HISS+SOC gives Ag2SnSeTe2 (space group Cmc2_1, orthorhombic) a computed E_g of 0.6 eV.
HSE06 predicts that Zr2InN MAX phase (+0.75% uniaxial strain along [0001]) has a computed E_g of 0.0 eV.
r2SCAN+D3(BJ) gives Y2In2S (space group R-3m) (+2% biaxial strain in the (0001) plane) a computed E_g of 0.0 eV.
HSEsol gives 2H-ScCuO2 (space group P6_3/mmc, hexagonal) (at 7.5 GPa) a computed E_g of 3.6 eV. In the lab, ScCuO2 (phase not stated) at ambient pressure shows a band gap of 3.5 eV.
DD-r2SCANH predicts that Ba3Bi2Se6 (space group R-3m) has a computed E_g of 1.2 eV.
PBEsol+U gives ordered Cd0.25Zn0.75O (space group R3m, rhombohedral) (on the lattice of MgZn3O4) a computed E_g of 0.5 eV. Experimentally, Cd0.25Zn0.75O (alloy, P63mc) has a band gap of 2.46 eV (film, near-band-edge luminescence).
r2SCAN+D4 gives Sr2Zn2O2SeTe (space group P3m1, trigonal) (on the lattice of Ba2Zn2O2SeTe) a computed E_g of 1.2 eV.
HSEsol gives Na2TaBiO6 (space group R3, rhombohedral) a computed E_g of 2.7 eV.
HSE06 gives CsRbKP (space group F-43m, cubic) a computed E_g of 1.7 eV.
HSEsol predicts that ordered InAs0.8P0.2 (space group Imm2, orthorhombic) has a computed E_g of 0.6 eV.
HISS+SOC gives Ti2IrAg (space group P4/mmm, tetragonal) a computed E_g of 0.0 eV.
optB88-vdW gives SnGe3Si6 (space group I-4m2) a computed E_g of 0.4 eV.
rVV10 gives GeP (space group R3m) a computed E_g of 0.0 eV. As measured, GeP (C2/m) has a band gap of 0.9 eV.
r2SCAN predicts that Nb3Au (space group Cmmm, orthorhombic) has a computed E_g of 0.0 eV. When Nb3Au (A15, Pm-3n) is measured, the band gap is 0 eV (a metal, no gap).
GW (G₀W₀@PBEsol) gives Zn5S2SeTe2 (space group R3m) (+0.5% uniaxial strain along [1-100]) a computed E_g of 1.2 eV.
HSE06 predicts that Cu2GeSTe2 (space group Cm, monoclinic) has a computed E_g of 0.0 eV.
SG4 gives La4NiIn3 (space group Pmm2, orthorhombic) a computed E_g of 0.0 eV.
HSE06 predicts that Pd5Ni (space group P4/mmm, tetragonal) has a computed E_g of 0.0 eV.
r2SCAN predicts that HfTi2FeOs2Al6 (space group Imm2, orthorhombic) has a computed E_g of 0.5 eV.
DD-RSH-CAM predicts that rhombohedral ZnIn2S4 (space group R3m) has a computed E_g of 1.5 eV. In experiments on it, the band gap is 2.99 eV (single crystal, 91 K, optical absorption).
PBEsol+DMFT predicts that MnCo3Ga2 (space group P2/m, monoclinic) has a computed E_g of 0.0 eV.
CAM-B3LYP gives ordered MgS0.5Te0.5 (space group P3m1, trigonal) (+2.25% biaxial strain in the (0001) plane, other dimensions held) a computed E_g of 5.0 eV.
HSE06 gives tetragonal BaO2 (-1.5% uniaxial strain along [110]) a computed E_g of 3.8 eV.
HSE06 gives CdGaSbSe (space group R3m) (on the lattice of CdGaSbS) a computed E_g of 1.3 eV.